DFT results

Calculations on α-rubidium telluride with DFT (LDA) yield an E_f of -1.1 eV per atom.
With DFT-r2SCAN, we obtain for Nb2TaC3 (Immm, no. 71) an E_f of -0.7 eV per atom.
Calculations on La2Mn2O3S2 (I4/mmm, no. 139) with DFT-PBEsol (remark: not the ground state) yield an incompressibility of 79 GPa.
With DFT-HSE06, we obtain for Na3WO3F3 (R3, no. 146) (+2.4% [0001] uniaxial strain, lateral dimensions fixed) a calculated band gap of 6.2 eV.
Calculations on ordered In0.4Ga0.6As (I-4m2, no. 119) (keeping the In2Ga3Sb5 lattice) with DFT-PBEsol yield a minimum optical phonon frequency ω_min at the Γ point (imaginary modes negative) of 44.87 cm-1.
Calculations on NiAlPSe (R3m, no. 160) with PET-OMat-S (machine-learned potential) yield a G_VRH of 21.28 GPa, a Hill-averaged Young's modulus of 58.65 GPa, a C11 of 131.2 GPa, a C12 of 65.70 GPa, a C13 of 59.56 GPa and a C33 of 99.38 GPa.
With DFT-r2SCAN, we obtain for SrIrGe3 (I4mm) a ρph(300 K) in the ab plane of 32.61 μΩ·cm, a c-axis ρe-ph at room temperature of 21.44 μΩ·cm, an electron-phonon coupling parameter of 0.425 and an electron MFP at room temperature of 8.136 nm.
With DFT (LDA), we obtain for Cu2HgGeS2Te2 (Fmm2) (on the lattice of Cu2HgSnS2Te2) a density of states within about 0.2 eV of the Fermi energy of 0.153 states/eV per atom.
With DFT-r2SCAN, we obtain for CaHfO3 (R-3) a volume of 13 Å3/atom.
With revTPSS, we obtain for NbRu5Al4 (P4/mmm, no. 123) an E_f of -0.6 eV per atom.
With DFT-PBEsol, we obtain for MgZnCdS3 (P1, no. 1) an incompressibility of 65 GPa.
With PBEsol+U, we obtain for pyrite FeS2 (Pa-3) a volume of 13 Å3/atom. Experimentally, it has a volume of 13.25 Å³/atom (295 K, diffraction).
With AM05, we obtain for ordered MgTe0.5S0.5 (Cm, no. 8) a volume of 28 Å3/atom.
With MACE-MPA-0+D3(BJ) (machine-learned potential), we obtain for HfZr2S3Se3 (P3m1, no. 156) a minimum optical phonon frequency ω_min at the Γ point (imaginary modes negative) of 15.54 cm-1.
Calculations on ordered In0.6Al0.4N (Imm2, no. 44) with DFT-r2SCAN yield a mass density of 5.852 g/cm^3, a mean distance to the closest neighbouring atom of 1.974 Å, a lattice parameter a of 3.330 Å, a cell length b of 16.75 Å, a c lattice constant of 4.768 Å and an average distance from the N site to its 4 nearest neighbors of 2.058 Å.
Calculations on MgCd2Te3 (P3m1, no. 156) with DFT-r2SCAN yield a calculated band gap of 1.5 eV.